Simulation summary

CdZn3Se3Te (P3m1), +1.5% uniaxial strain along [11-20], other dimensions held by DFT-PBEsol (remark: without LO-TO splitting) => maximum zone-center phonon frequency (no LO-TO splitting) 219 cm-1
Ti-Zr-Ni compound Ti₂ZrNi (P4/mmm), in the unit cell of Ti₂NbNi by DFT (LDA) => near-Fermi-level density of states (DOS, window half-width ≈ 0.2 eV) 0.997 states/eV per atom, Fermi-surface average of v_F 2.891 10⁵ m/s
Hf-Zn compound Hf₃Zn (P4/mmm) by DFT-PBEsol => electrical resistivity at 300 K 38.7 uOhm cm
W-Ir-Rh compound WIrRh₂ (Cmcm) by optB88-vdW (remark: doubtful: it includes the strain energy of another functional's geometry) => ΔE_mix vs. P63/mmc WIr₃ and P63/mmc WRh₃ -2.006 meV/atom
lanthanum titanium platinum germanide LaTiPt₂Ge₂ (P3̄m1) by MS-B86bl => near-Fermi-level density of states (DOS, window half-width ≈ 0.2 eV) 0.609 states/eV per atom
NaCl-type tin antimonide by RPA@r²SCAN (remark: doubtful: it includes the strain energy of another functional's geometry) => E_form 0.00 eV atom⁻¹
Ba-Sr-Cu-Zn compound BaSrCuZn (R3m), in the unit cell of BaSrPtZn by DFT-PBEsol => near-Fermi-level density of states (DOS, window half-width ≈ 0.2 eV) 0.817 states/eV per atom, Drude plasma energy ħω_p averaged over directions 3.678 eV, in-plane Drude plasma frequency 3.920 eV, c-axis unscreened plasma energy 3.141 eV, ρ_0λ averaged over transport directions 17.79 10⁻¹⁶ Ω m², ρλ figure of merit for basal-plane transport 15.58 10⁻¹⁶ Ω m²
Cs₂CaH₂F₂ (I4/mmm) by DFT-r2SCAN => hole effective mass (harmonic mean over directions) 1.351 m0
PdSn (P213) by DFT (LDA) => V/N 17.8 Å³/atom; vs observed: PdSn (Pnma): volume 18.74 Å³/atom (diffraction)
strontium scandium niobium oxide Sr₂ScNbO₆ (Fm3̄m) by rSCAN => computed smallest direct gap 3.297 eV
BaAg2SiS4 (I-42m) by DFT-HSE06 => maximum zone-centre vibrational frequency of the computational cell 518.7 cm-1
Ca₂O₂BrCl₂ (C2/m) by DFT-r2SCAN (remark: doubtful: the cell and its end members may not have kept one structure) => ΔE_mix vs. C2/m Ca₂O₂Cl₃ and C2/m Ca₂O₂Br₃ -16.96 meV/atom
scandium lanthanum bismuth oxide Sc₂LaBiO₆ (Cc) by DFT-r2SCAN => bulk modulus B_0 117 GPa
Zn₂Mg₂SeTe₃ (R3m), uniaxially strained by -2% along [112̄0] by DFT-PBEsol => min. optical phonon freq. at Γ (imag. as negative) 27.02 cm-1
strontium calcium phosphide Sr₇CaP₄ (R3m) by DFT-HSE06 => E_form -0.95 eV atom⁻¹
rubidium cadmium hydride Rb₃CdH₅ (I4/mcm) by DFT-PBEsol => low-frequency dielectric constant 8.8
MgZrN2 (R-3m), +1% biaxial strain in the (0001) plane by DFT-HSE06 => computed smallest direct gap 3.184 eV
vanadium rhenium copper arsenide V₂ReCuAs₂ (Imma) by PET-MAD-S 1.6 (machine-learned potential) => V/N 14.4 Å³/atom
Ni₆SiGa (P4/mmm) by WC => magnetic moment 0.10 μ_B/atom
La-Co-Rh-Ni compound La₂CoRh₂Ni (C2/m), uniaxially strained by -0.8% along [010] by DFT-r2SCAN => near-Fermi-level density of states (DOS, window half-width ≈ 0.2 eV) 0.712 states/eV per atom, strain energy per atom 0.402 meV/atom, σ (uniaxial, tension positive) -0.875 GPa
cesium potassium bismuth fluoride CsK₂BiF₆ (R3) by r²SCAN+D3(BJ)-ATM => mean high-frequency relative permittivity 2.203, long-wavelength refractive index n_∞ averaged over polarisation directions 1.484, refractive index difference n_e − n_o -0.015
Sc-Au-In compound Sc₂AuIn (P4/mmm), at a pressure of 0.5 GPa by SCAN => near-Fermi-level density of states (DOS, window half-width ≈ 0.2 eV) 0.609 states/eV per atom
mercuric cyanamide (R3̄m) by vdW-DF2 => conduction-band effective mass 0.42 m0
Na₃TaSSe₃ (R3m), in the unit cell of Ag₃TaSSe₃ by DFT-r2SCAN => computed band gap 2.80 eV